DFT results

Compound, Space group, System, Theory, Remark, Computed energy gap [eV], experiment
CdHg2S3, Cmc21, -, DFT (PBEsol), doubtful: the gap is so narrow that the bands may be crossed or inverted, 0.0, -
RbKCuAs, Ama2, -, DD-r2SCANH, -, 2.2, -
Ti₅MnPt₆, Immm, -, r2SCAN meta-GGA, -, 0.0, -
LiCuAg2ZrSe4, P-42m, -, SCAN0, -, 3.1, -
scheelite-type scandium orthovanadate, I4₁/a, -, PBEsol+U, -, 2.6, "ScVO4 (I41/amd): optical gap 3.49 eV (77 K, lowest band of the luminescence excitation spectrum)"
Ni₂GaGe₂(100), Pmmn, 4.0 Å film, HISS+SOC, -, 0.0, -
Hf₂Mo₂C₃, C2/m, -, HSE12s, -, 0.0, -
Co4Ni3, P63/m, -, HSE06 hybrid DFT, -, 0.0, -